Simulation summary

Within revPBE0, MgTe (F-43m) (-4.5% uniaxial strain along [111]) is found to have a calculated lowest direct bandgap of 3.835 eV and a median optical transition energy E_med of 6.554 eV. Experiment gives unstrained MgTe (F-43m) a band gap of 3.5 eV (quoted in the Experimental column of Table 1).